DFT-PBE run on NiCu2(100) (C2/m), 11.4 Å film finished: work function = 4.43 eV
DFT-PBE run on W4MoN5 (Amm2) finished: lattice constant a = 2.901 Å, unit-cell edge length b = 2.871 Å, lattice parameter c = 24.84 Å
DFT-PBEsol run on Ge2STe(010) (Cm), 9.9 Å film finished: ionization potential = 4.71 eV
DFT-PBEsol run on FePd(10-10) (P6_3/mmc), 6.9 Å film finished: mean nearest-neighbour (NN) spacing = 2.559 Å, vertical distance between the film's topmost and bottommost nuclei = 5.687 Å, smallest interatomic separation = 2.474 Å
r2SCAN+D3(BJ)-ATM run on Zr2IrAuSn2(11-20) (R3m), 6.8 Å film finished: surface energy = 1.97 J m⁻²
PBE+D3(BJ) run on ε-InSe finished: computed largest eigenvalue gap in the neighborhood of the Fermi level = 0.317 eV, computed energy of the lowest unoccupied state relative to the highest occupied state = 0.317 eV; vs experimental value: band gap 1.31 eV (4 K, near-band-edge photoluminescence peak)
DFT-PBEsol run on Co2NiSi6 (P-3m1), Ni-site Li, 1 in 4 finished: lattice constant a = 3.773 Å, lattice parameter c = 9.261 Å, average distance from the dopant site to its 8 nearest neighbors = 2.372 Å, atomic volume change ΔΩ/Ω_0 = 0.668 %
DFT-PBE run on Ag4Ga4S6TeSe (P1) finished: computed largest eigenvalue gap in the neighborhood of the Fermi level = 0.681 eV, computed energy of the lowest unoccupied state relative to the highest occupied state = 0.681 eV
DFT-PBEsol run on LiAg3O2 (Ibam), Li-site Zn, 1 in 4 finished: ΔE_sub = 1.80 eV
DFT-PBE run on AgSe(010) (C2/c), 8.2 Å film finished: work function = 4.92 eV
DFT-r2SCAN run on Ba3HfPb2O9 (P4/mmm), neutral Pb vacancy, 30-atom cell finished: mean radial displacement of the defect's first coordination shell (positive outward) = 0.083 Å, greatest distance moved by any host atom = 0.183 Å
DFT-r2SCAN run on Mo2AsP (Pmn21), (100) surface, 9.9 Å film finished: work function = 4.43 eV
DFT-PBEsol run on K2Na2OICl (I4mm) (remark: doubtful: it relaxed to a cell whose proportions differ from the given one's by over 8%) finished: cell volume per atom = 28.2 Å³/atom
HSE06@PBE run on Ge2SSe (Pmc2_1), 2D form, 4 layers (remark: doubtful) finished: conduction band minimum below the vacuum level = 3.66 eV
DFT-PBEsol run on YCuCoP2 (I-4m2) finished: density of states N(E) averaged over approximately E_F ± 0.2 eV = 0.349 states/eV per atom
DFT-r2SCAN run on wurtzite AlAs, neutral As vacancy, 36-atom cell (remark: doubtful) finished: cell spin magnetic moment = 0.250 μB, maximum site-projected spin moment = 0.019 μB
DFT-r2SCAN run on PbSnBr6 (R3), sheet, 1 layer (remark: doubtful) finished: ionization potential = 7.28 eV
DFT-PBEsol run on ScInN2 (P3m1), In-site Ti, 16.7% Ti finished: lattice constant a = 3.584 Å, lattice parameter c = 5.153 Å, average distance from the dopant site to its 4 nearest neighbors = 1.930 Å, atomic volume change ΔΩ/Ω_0 = -2.757 %
DFT-PBE run on zinc-blende ZnSe(110), 6.1 Å film finished: surface energy = 0.34 J m⁻²; vs experimental value: surface energy 0.6 J/m² ((110) face, fracture energy, fracture experiments)
DFT-PBE run on HfNbCN(11-20) (P3m1), 6.2 Å film finished: density of states N(E) averaged over approximately E_F ± 0.2 eV = 0.588 states/eV per atom
DFT-PBE run on TaNbWP3 (P3m1), neutral W vacancy, 24-atom cell finished: density of states N(E) averaged over approximately E_F ± 0.4 eV = 0.381 states/eV per atom
HSE06@PBE run on PbSe, 2D form finished: ionization potential = 4.64 eV
MACE-MPA-0 (machine-learned potential) run on Mo3ReS8 (Pmm2), Mo-site In (site 3 of 3), 1 in 6 (remark: doubtful: it includes the strain energy of another functional's geometry) finished: ΔE_sub = 4.73 eV
DFT-HSE06 run on 3R-MoSe2, 2D form, 3 layers (remark: doubtful) finished: conduction band minimum below the vacuum level = 3.96 eV
DFT-PBEsol run on Mg2Hg2Se3S (Fmm2) (remark: doubtful) finished: average electronic part of the relative permittivity = 7.915, directionally averaged long-wavelength refractive index = 2.813
DFT-PBEsol run on Ta2Mo2AsP3(010) (Cm), 6.6 Å film finished: density of states N(E) averaged over approximately E_F ± 0.2 eV = 0.571 states/eV per atom
optB88-vdW run on Cd4ZnTe5(11-20) (R3m), 6.8 Å film finished: conduction band minimum below the vacuum level = 3.77 eV
PW91 run on In3GaP4 (Amm2), In-site Sn (site 2 of 2), 1 in 12 (remark: doubtful: it includes the strain energy of another functional's geometry) finished: ΔE_sub = 0.90 eV
SevenNet-l3i5 (machine-learned potential) run on MgSiO3 (C2/m) finished: wavenumber of the lowest-lying optical phonon at the Brillouin zone centre (negative if imaginary) = 142.1 1/cm
DFT-HSE06 run on InGaSeTe, 2D form (remark: doubtful) finished: conduction band minimum below the vacuum level = 4.04 eV
RPBE run on cadmoselite (CdSe), (11-20) slab, 10.8 Å film (remark: doubtful: it includes the strain energy of another functional's geometry) finished: surface energy = 0.15 J m⁻²
DFT-PBEsol run on HfZrCO(11-20) (R3m), 6.5 Å film finished: density of states N(E) averaged over approximately E_F ± 0.2 eV = 0.556 states/eV per atom